First-principles data

Zr2AlN (space group R-3m) | MS-B86bl | formation energy per atom: -1.0 eV per atom
calcium carbide-II | PET-MAD-S 1.6 (machine-learned potential) | cell volume per atom: 16 Å3/atom; vs expt.: CaC2 (P-1): volume 16.32 Å³/atom (diffraction)
LiHg2TlSe2S2 (space group C2) | HISS+SOC | theoretical energy band gap: 1.3 eV
Gd3Rb2TlS6 (space group C2/m) | B1WC (remark: doubtful: it includes the strain energy of another functional's geometry) | energy of mixing ΔE_mix (reference states: GdTlS2 and GdRbS2, both in space group R-3m): -2.730 meV per atom
GaB2As3 (space group I-4m2) | DFT-r2SCAN | density ρ: 5.324 g/cm^3 | average nearest-neighbor distance: 2.165 Å | lattice parameter a: 3.560 Å | length of lattice vector c: 15.56 Å | average distance from the Ga site to its 4 nearest neighbors: 2.370 Å
BeZn3SSe3 (space group P3m1) | PET-MAD-S 1.6 (machine-learned potential) | frequency of the lowest Γ-point optical mode (negative values denote imaginary frequencies): 47.68 cm-1
Hf3Ga5 (space group Pmmm) | DFT-PBEsol | cell volume per atom: 17 Å3/atom
La4Pd2Zn2BC (space group I4/mmm) | DFT-r2SCAN | cell volume per atom: 23 Å3/atom